DFT results

[SevenNet-0 (machine-learned potential)] Cd7BeSeTe7 (space group R3m): volume = 33.6 Å³/atom
[PBEsol] Ta2NiAs (space group P21/m, No. 11), +2% biaxial strain parallel to (100): density of states within about 0.2 eV of the Fermi level = 0.545 states/eV per atom, energy relative to the unstrained cell = 11.56 meV/atom, mean in-plane stress, positive in tension = 6.184 GPa
[rev-vdW-DF2] trippkeite copper(II) metaarsenite, +1.5% biaxial strain in (110), no Poisson relaxation: net moment = 0.14 μB/atom; vs experiment: unstrained CuAs2O4 (tetragonal trippkeite (schafarzikite type), P42/mbc): saturation moment per atom 0.15 μB (1.85 K, SQUID magnetization)
[PET-OMat-S (machine-learned potential)] CrCo2PdN (space group P4/mmm, No. 123), +0.8% [001] uniaxial strain: energy relative to the unstrained cell = 0.542 meV/atom, uniaxial stress, positive in tension = 1.857 GPa
[PBEsol] GeO2 (germanium dioxide) (space group I41/amd, No. 141) (remark: without LO-TO splitting): top optical phonon = 797 cm-1; vs experiment: GeO2 (rutile-type, P42/mnm): highest zone-centre phonon 873 cm⁻¹ (300 K, micro-Raman spectroscopy)
[PBEsol] Fe10CoPd (space group C2/m, No. 12): calculated band gap = 0.00 eV
[HSE06] SrAuIn3 (space group I4mm, No. 107): energy of formation = -0.50 eV/atom
[LDA] ScRh4In3 (space group R-3m, No. 166): volume = 15.8 Å³/atom
[PBEsol] Na2MgH4 (space group I4/mmm) (remark: doubtful): hole mass (harmonic mean over directions) = 0.964 m_e
[PET-MAD-S 1.6 (machine-learned potential)] CsICl6 (space group R-3, No. 148): energy of formation = -0.83 eV/atom
[PBEsol] CaAu5Si2 (space group Immm, No. 71): bulk modulus = 117 GPa
[PBEsol] Zr2MnS4 (space group Fd-3m, No. 227), FM: density of states within about 0.4 eV of the Fermi level = 0.543 states/eV per atom, spin polarisation near the Fermi level = -22.76 %, largest spin moment on one atom = 3.563 μB